crystal, symmetry, system, experimental value, functional, result
CFTSe (Cu2FeSnSe4), #42, -, -, PW91, density of states within about 0.4 eV of the Fermi level 0.412 states/eV per atom; largest spin moment on one atom 3.022 μB
ordered CoNiSi0.5Ge0.5, #6, uniaxially strained by +1.5% along [001], -, revPBE, density of states within about 0.4 eV of the Fermi level 0.752 states/eV per atom
Ti3Mo5CN7, Cm, +3.6% biaxial strain in the (010) plane, -, RPBE, density of states within about 0.4 eV of the Fermi level 0.397 states/eV per atom
intermetallic IrPtCo2Cu2, #156, uniaxially strained by +1.5% along [0001], -, AM05, density of states within about 0.4 eV of the Fermi level 0.981 states/eV per atom; spin polarisation near the Fermi level -47.16 %; largest spin moment on one atom 1.842 μB
ZrTaNb4N6 (zirconium tantalum niobium nitride), #12, at p = 7.5 GPa, -, PBEsol, density of states within about 0.4 eV of the Fermi level 0.318 states/eV per atom
intermetallic Ni2MnIn, #225, -, "ordered moment 3.7 μB (for Mn, 15 K, XMCD)", PBEsol, density of states within about 0.4 eV of the Fermi level 0.699 states/eV per atom; spin polarisation near the Fermi level -28.45 %; largest spin moment on one atom 3.489 μB
ordered Sn0.25Si0.75, #156, -, -, r2SCAN+rVV10, density of states within about 0.4 eV of the Fermi level 0.140 states/eV per atom
C1 N6 Ti7, #166, uniaxially strained by -2.4% along [0001], -, PBE, "density of states within about 0.4 eV of the Fermi level 0.394 states/eV per atom; energy relative to the unstrained cell 7.317 meV/atom; uniaxial stress, positive in tension -9.961 GPa"